Compound; Space group; Case; observed; Functional; Remark; Result
intermetallic CoPd5; P-6m2; under biaxial strain of -0.8% in the (0001) plane; -; r2SCAN+rVV10; -; "near-Fermi-level density of states (DOS, window half-width ≈ 0.2 eV) 1.091 states/eV per atom; spin polarization near EF -60.38 %; maximum local spin moment 2.227 μ_B; ΔE vs. the undeformed cell 2.053 meV per atom; mean in-plane stress σ∥ (positive = tensile) -2.928 GPa"
cubic CaVO3; Pm-3m; -; -; WC; -; near-Fermi-level density of states (DOS, window half-width ≈ 0.2 eV) 0.312 states/eV per atom
Al3S2; R-3m; on the lattice of Al3Se2; -; DFT-r2SCAN; -; "near-Fermi-level density of states (DOS, window half-width ≈ 0.2 eV) 0.189 states/eV per atom; elastic stiffness constant C11 71.96 GPa; elastic stiffness constant C12 19.48 GPa; elastic stiffness constant C13 24.30 GPa; elastic stiffness constant C33 -33.39 GPa; elastic stiffness constant C44 28.87 GPa"
intermetallic CuCoNiSn2; P3m1; -; -; SG4; -; near-Fermi-level density of states (DOS, window half-width ≈ 0.2 eV) 0.555 states/eV per atom
intermetallic TiTaRe2Mo2; Imm2; at 20 GPa; -; DFT (LDA); -; near-Fermi-level density of states (DOS, window half-width ≈ 0.2 eV) 1.074 states/eV per atom
Mn2AlB2 MAB phase; Cmmm; +2% uniaxial strain along [001]; unstrained Mn2AlB2 (Cmmm): ordered moment 0.71 μB (for Mn, 1.6 K, neutron powder diffraction); DFT-r2SCAN; -; "near-Fermi-level density of states (DOS, window half-width ≈ 0.2 eV) 0.367 states/eV per atom; spin polarization near EF 79.41 %; maximum local spin moment 0.551 μ_B; ΔE vs. the undeformed cell 5.061 meV per atom; uniaxial stress σ (positive in tension) 8.226 GPa"
tungsten iridium nickel germanide (WIrNi2Ge2); P4mm; -; -; HISS; -; near-Fermi-level density of states (DOS, window half-width ≈ 0.2 eV) 0.424 states/eV per atom
TaTi2Se4Te2; P3m1; -; -; r2SCAN+D3(BJ); -; near-Fermi-level density of states (DOS, window half-width ≈ 0.2 eV) 0.690 states/eV per atom
intermetallic Mn2NiAl3; P4/mmm; -; -; BLYP; -; "near-Fermi-level density of states (DOS, window half-width ≈ 0.2 eV) 0.493 states/eV per atom; spin polarization near EF -28.09 %; maximum local spin moment 2.129 μ_B"
titanium molybdenum carbide (Ti3MoC4); I4/mmm; -; -; DFT-r2SCAN; -; near-Fermi-level density of states (DOS, window half-width ≈ 0.2 eV) 0.287 states/eV per atom
intermetallic YZnIn; P-62m; -; -; DFT-HSE06; -; near-Fermi-level density of states (DOS, window half-width ≈ 0.2 eV) 0.113 states/eV per atom
intermetallic Pt7Cu; Fm-3m; at 2.5 GPa; -; vdW-DF-cx; -; near-Fermi-level density of states (DOS, window half-width ≈ 0.2 eV) 1.220 states/eV per atom
BaPdPO6; P312; -; -; TM; doubtful: the average over energy may be far from the value at the Fermi level itself, and can even change the other way; near-Fermi-level density of states (DOS, window half-width ≈ 0.2 eV) 0.574 states/eV per atom
Ta2AlC MAX phase; P63/mmc; -; -; optB88-vdW; -; near-Fermi-level density of states (DOS, window half-width ≈ 0.2 eV) 0.343 states/eV per atom
LaGa2; P6/mmm; +1% uniaxial strain along [1-100]; -; MS2; -; "near-Fermi-level density of states (DOS, window half-width ≈ 0.2 eV) 0.526 states/eV per atom; average band velocity magnitude at EF 4.835 10⁵ m/s; ΔE vs. the undeformed cell 1.043 meV per atom; uniaxial stress σ (positive in tension) 1.444 GPa"
Sc3As2Se; P-3m1; -; -; LDA+SOC; -; near-Fermi-level density of states (DOS, window half-width ≈ 0.2 eV) 0.301 states/eV per atom
Ca2Au2AsSb; P3m1; under biaxial strain of +2% in the (0001) plane; -; DFT (LDA); -; near-Fermi-level density of states (DOS, window half-width ≈ 0.2 eV) 0.097 states/eV per atom
hafnium tantalum carbide (HfTaC2); R-3m; under biaxial strain of -3% in the (10-10) plane; -; rev-vdW-DF2; -; "near-Fermi-level density of states (DOS, window half-width ≈ 0.2 eV) 0.256 states/eV per atom; average band velocity magnitude at EF 7.675 10⁵ m/s; ΔE vs. the undeformed cell 44.48 meV per atom; mean in-plane stress σ∥ (positive = tensile) -21.57 GPa"
barium nickel germanide (BaNiGe2); Cmcm; -; -; DFT-r2SCAN; -; "near-Fermi-level density of states (DOS, window half-width ≈ 0.2 eV) 0.612 states/eV per atom; Voigt–Reuss–Hill shear modulus 35.59 GPa; Young's modulus E in the Hill approximation 91.05 GPa; Poisson's ratio νH in the Hill approximation 0.279; polycrystalline longitudinal sound velocity 4.224 km s⁻¹; polycrystalline transverse sound velocity 2.338 km s⁻¹"
sodium lithium nickel hydride (Na2LiNiH6); Fm-3m; -; -; DFT-PBEsol; -; "near-Fermi-level density of states (DOS, window half-width ≈ 0.2 eV) 0.251 states/eV per atom; Voigt–Reuss–Hill shear modulus 30.65 GPa; Young's modulus E in the Hill approximation 73.30 GPa; elastic stiffness constant C11 82.36 GPa; elastic stiffness constant C12 19.03 GPa; elastic stiffness constant C44 30.00 GPa"
AsTe; Fm-3m; +1% uniaxial strain along [001]; -; DFT-r2SCAN; -; "near-Fermi-level density of states (DOS, window half-width ≈ 0.2 eV) 0.485 states/eV per atom; average band velocity magnitude at EF 15.75 10⁵ m/s; ΔE vs. the undeformed cell 0.943 meV per atom; uniaxial stress σ (positive in tension) 1.264 GPa"
intermetallic RhNi2Cu2Al5; P4mm; under biaxial strain of -0.5% in the (001) plane; -; DFT-HSE06; -; near-Fermi-level density of states (DOS, window half-width ≈ 0.2 eV) 0.221 states/eV per atom
hafnium tin silicide (Hf3SnSi); Cmmm; -; -; DFT (LDA); doubtful; near-Fermi-level density of states (DOS, window half-width ≈ 0.2 eV) 0.738 states/eV per atom
intermetallic MgSc2Ni; P4/mmm; -; -; WC; -; "near-Fermi-level density of states (DOS, window half-width ≈ 0.2 eV) 0.815 states/eV per atom; average band velocity magnitude at EF 3.838 10⁵ m/s"
YGaI; P-3m1; -; -; r2SCAN+D3(BJ); -; near-Fermi-level density of states (DOS, window half-width ≈ 0.2 eV) 0.195 states/eV per atom
intermetallic LaCoIn5; P4/mmm; under +2.25% shear between [100] and [001]; -; revTPSS; -; near-Fermi-level density of states (DOS, window half-width ≈ 0.2 eV) 0.401 states/eV per atom
β-CoGa; -; under biaxial strain of -0.75% in the (111) plane; -; DFT-r2SCAN; -; "near-Fermi-level density of states (DOS, window half-width ≈ 0.2 eV) 0.611 states/eV per atom; average band velocity magnitude at EF 2.664 10⁵ m/s; ΔE vs. the undeformed cell 1.631 meV per atom; mean in-plane stress σ∥ (positive = tensile) -3.105 GPa"
intermetallic Nb2NiPt; P2/m; +1.5% (001) biaxial strain, out-of-plane dimension fixed; -; DFT (LDA); -; near-Fermi-level density of states (DOS, window half-width ≈ 0.2 eV) 1.013 states/eV per atom
barium silver zinc silicide (BaAg2ZnSi); Imm2; -; -; HISS; -; near-Fermi-level density of states (DOS, window half-width ≈ 0.2 eV) 0.257 states/eV per atom
magnesium tin selenide (MgSnSe2); P4/mmm; same cell size and shape as MgPbSe2; -; WC; -; near-Fermi-level density of states (DOS, window half-width ≈ 0.2 eV) 0.066 states/eV per atom
intermetallic HfNbIr6; Fm-3m; -; -; DFT-PBEsol; -; near-Fermi-level density of states (DOS, window half-width ≈ 0.2 eV) 0.525 states/eV per atom
molybdenum gallium carbide (Mo2Ga2C); P63/mmc; -0.8% [0001] uniaxial strain; -; DFT (LDA); -; near-Fermi-level density of states (DOS, window half-width ≈ 0.2 eV) 0.424 states/eV per atom